Calculated properties

We ran HISS on Sn8PdAgNi4 (C2/m) (-2% isotropic strain within the (001) plane) and found that its calculated band gap is 0.00 eV. We ran HSE06+D3(BJ) on WTaS2Se2 (R3m) and found that its calculated band gap is 0.00 eV. When rock-salt NaF (Fm-3m) (biaxially strained by +1.6% in the (001) plane, cell otherwise fixed) is calculated with GW (G0W0@LDA), the calculated band gap is 10.89 eV. In the lab, unstrained NaF (Fm-3m) shows a band gap of 11.5 eV (approximate value). We ran HSE06 hybrid DFT on TiMo2AlC2 (P63/mmc) and found that its calculated band gap is 0.00 eV. When α-PuSi2 is calculated with optB88-vdW+SOC (remark: not the ground state), the calculated band gap is 0.00 eV. When CuRuMg2 (P4/mmm) is calculated with r2SCAN meta-GGA, the calculated band gap is 0.00 eV. We ran HSE06 hybrid DFT on Zr4C2NO (Cmmm) and found that its calculated band gap is 0.00 eV. When Ti6C3N2 (C2/m) (-3% isotropic strain within the (010) plane) is calculated with HSE06 hybrid DFT, the calculated band gap is 0.00 eV. When AuV2Ta6 (Immm) is calculated with HSE06 hybrid DFT, the calculated band gap is 0.00 eV. We ran HSE06+D3 on C12H4F4Cl2Se2 (P-1) (uniaxial [010] strain of -1.5%) and found that its calculated band gap is 2.57 eV. We ran sX-LDA on GeTiO3 (P4mm) and found that its calculated band gap is 2.58 eV. When AlPtV (P63/mmc) is calculated with LAK, the calculated band gap is 0.00 eV. When HfZrTi2S4Se4 (C2/m) (at 1 GPa) is calculated with HISS, the calculated band gap is 0.75 eV. We ran PBE0 on CaSr2BaS4 (Cmmm) (-1% isotropic strain within the (001) plane) and found that its calculated band gap is 3.92 eV. We ran MS1 on PbBr2 (R-3m) and found that its calculated band gap is 2.86 eV. Experimentally, PbBr2 (Pnma) has a band gap of 4.1 eV (8 K, two-photon excitation spectroscopy). When K3AsP2 (C2/c) (uniaxial [100] strain of +0.8%) is calculated with HSE06 hybrid DFT, the calculated band gap is 1.23 eV. We ran revTPSS on PbSnSe2 (P4/mmm) and found that its calculated band gap is 0.00 eV. When VNbZrN3 (Imm2) (-2.4% isotropic strain within the (001) plane) is calculated with rSCAN, the calculated band gap is 0.00 eV. When HfPt2S3Se3 (P3m1) is calculated with DD-RSH-CAM+SOC, the calculated band gap is 0.56 eV. We ran PBEsol+SOC on L12 Pd3Fe (Pm-3m) (uniaxial [110] strain of -0.8%) and found that its calculated band gap is 0.00 eV. When unstrained Pd3Fe (Pm-3m) is measured, the band gap is 0 eV (a metal, no gap). We ran r²SCAN+D3(BJ) on C6H8Al2O4 (P-1) (under an applied pressure of 6 GPa) and found that its calculated band gap is 2.70 eV. When C6Cl2N2S4 (P21/c) (+2.4% isotropic strain within the (001) plane) is calculated with DD-PBE0, the calculated band gap is 2.14 eV. We ran HSE06 hybrid DFT on Pb3Ge5Se2Te6 (Cm) (uniaxial [100] strain of +1%) and found that its calculated band gap is 0.73 eV. We ran r2SCAN meta-GGA on NiTa2Si3 (Fmmm) (in the Zr2NiSi3 lattice) and found that its calculated band gap is 0.00 eV. When Pd6AuCu2Sn3 (Pmmm) (-0.75% biaxial strain in the (010) plane) is calculated with HSE06 hybrid DFT, the calculated band gap is 0.00 eV. When USi3 (Pm-3m) (+1.5% biaxial strain in the (001) plane, other dimensions held) is calculated with DFT (PBEsol), the calculated band gap is 0.00 eV. Experimentally, unstrained USi3 (cubic, Pm-3m) has a band gap of 0 eV (metallic, no gap). We ran DFT-LDA on TiHfS3Se (Pm) (+1.5% isotropic strain within the (100) plane) (remark: doubtful: the gap is so narrow that the bands may be crossed or inverted) and found that its calculated band gap is 0.13 eV. We ran r²SCAN50 on stannite HgCu2SiTe4 and found that its calculated band gap is 3.00 eV. When DyRu2BP (Cmcm) is calculated with HISS, the calculated band gap is 0.00 eV. We ran r2SCAN meta-GGA on Pb3PdPt2LaCa2 (Amm2) and found that its calculated band gap is 0.00 eV. When GaIn5N5As (Cm) (-1% isotropic strain within the (001) plane) is calculated with optPBE-vdW, the calculated band gap is 0.00 eV. We ran HSE06+D3(BJ) on C22H12S4 (P-1) (remark: doubtful: the cell isn't fully relaxed) and found that its calculated band gap is 2.26 eV.